cubic Cs3Sb | HSEsol | calculated bandgap energy 1.43 eV [observed: band gap = 1.6 eV (DO3)]
BaCaPb in Pnma, #62 | r2SCAN+rVV10 | G 19 GPa | Young's modulus E 47 GPa
TlAl3Te5 in Cm | HSE06 | calculated bandgap energy 1.13 eV
Zr2TiFe3Si3 in Ima2, no spin | r2SCAN | V/N 14.0 Å^3/atom
BaHf(BO3)2 in R-3, #148 | PBE | magnetic moment per atom 0.00 μB per atom
Ca3SiH2 in Cmcm, #63 | r2SCAN | V/N 20.3 Å^3/atom
MnVO4 in I41md, #109, transition: Curie | r2SCAN+U fit to orders | width of the magnon spectrum from mapping the energies of magnetic orders onto a spin model 249 meV | spin-wave stiffness D from energy mapping 108 meV Å²
Tl7V2O2Cl9 in Pmmm, #47 | r2SCAN+U+rVV10 | calculated density 6.69 g/cc | signed distance to the hull of all other phases (positive above) 90 meV atom⁻¹ | N(E_F) 0.07 per eV per atom
AgCoF3 in Cmmm, #65 | r2SCAN+U | maximum on-site magnetic moment 2.53 μB | saturation magnetic polarisation J_s 0.00 T | energy by which FM order is favored over the best competing order -31.5 meV per magnetic atom
γ-Pb3V2O8 | r2SCAN | magnetic moment per atom 0.00 μB per atom
BaAl2O4 in Ama2, #40 | r2SCAN | calculated density 4.08 g/cc | cohesive energy of the solid 6.27 eV per atom [observed: BaAl2O4 (P63): density = 3.99 g/cm³]
SnO in Pca21, #29 | HSE06 | calculated direct band gap 2.99 eV [observed: SnO (P4/nmm): smallest direct gap = 2.27 eV]
ordered K0.8Na0.2AlTe2 in I4/m, #87 | HSEsol | formation energy from the elements -0.90 eV per atom
V3O5 in Cmcm | r2SCAN+U | calculated density 4.32 g/cc | signed distance to the hull of all other phases (positive above) 12 meV atom⁻¹ | N(E_F) 0.27 per eV per atom [observed: V3O5 (P2/c): density = 4.73 g/cm³]
SrSO4 in Cmcm, #63, start: r²SCAN | GW (G0W0@r2SCAN) | calculated bandgap energy 9.35 eV
CsK2MnH6 in I4/mmm | r2SCAN | formation energy from the elements -0.19 eV per atom
Nd2Au2Bi in P4/mbm | PBE | calculated density 11.05 g/cc | signed distance to the hull of all other phases (positive above) 50 meV atom⁻¹ | N(E_F) 0.59 per eV per atom
MnCrSe2 in C2/m, #12 | r2SCAN | V/N 19.8 Å^3/atom
LuPS4 in P21/c, #14 | r2SCAN+rVV10 | V/N 22.9 Å^3/atom [observed: volume = 22.95 Å³/atom (diffraction)]
CeCoGa in P-62m, #189 | PBE | calculated density 8.32 g/cc | signed distance to the hull of all other phases (positive above) 66 meV atom⁻¹ | cohesive energy of the solid 4.50 eV per atom | N(E_F) 1.19 per eV per atom
paraelectric alpha-K2ZnBr4 | PBE | magnetic moment per atom 0.00 μB per atom
K2AgCuCl6 in P21/c, #14 | r2SCAN+rVV10 (remark: the magnetic order is undecided) | maximum on-site magnetic moment 0.09 μB | saturation magnetic polarisation J_s 0.01 T | magnitude of the spin polarisation P at the Fermi energy 21 % | energy by which FM order is favored over the best competing order 2 meV per magnetic atom
BeTi2O3 in Amm2, #38, treated as non-magnetic | r2SCAN+U | V/N 9.4 Å^3/atom
SrSiN2 in P212121, #19 | r2SCAN | calculated density 4.46 g/cc | cohesive energy of the solid 5.37 eV per atom
cubic K2LiAlF6 in Fm-3m, start: r²SCAN | GW (G0W0@r2SCAN) | calculated bandgap energy 13.00 eV
La4Bi3 in I-43d, #220 | r2SCAN | magnetic moment per atom 0.38 μB per atom
U2O3Cl4 in P2/m, #10 | r2SCAN+rVV10 | formation energy from the elements -2.74 eV per atom
Hg2PtI6 in P-1 | r2SCAN+rVV10 | V/N 37.1 Å^3/atom
perovskite SrSnO3 in Pnma, #62 | r2SCAN+rVV10 | calculated density 6.43 g/cc | signed distance to the hull of all other phases (positive above) -53 meV atom⁻¹ | cohesive energy of the solid 5.36 eV per atom [observed: density = 6.434 g/cm³ (perovskite, from unit-cell volume)]
TiWN2 in P63/mmc, #194 | r2SCAN | magnetic moment per atom 0.00 μB per atom
Fe(OH)Cl in Cmc21 | r2SCAN+U+rVV10 (remark: the magnetic order is undecided) | magnetic moment per atom 1.00 μB per atom
AuSn2 in Fm-3m | r2SCAN | formation energy from the elements -0.03 eV per atom [observed: AuSn2 (Pbca): formation enthalpy = -10.14 kcal/mol (298.15 K)]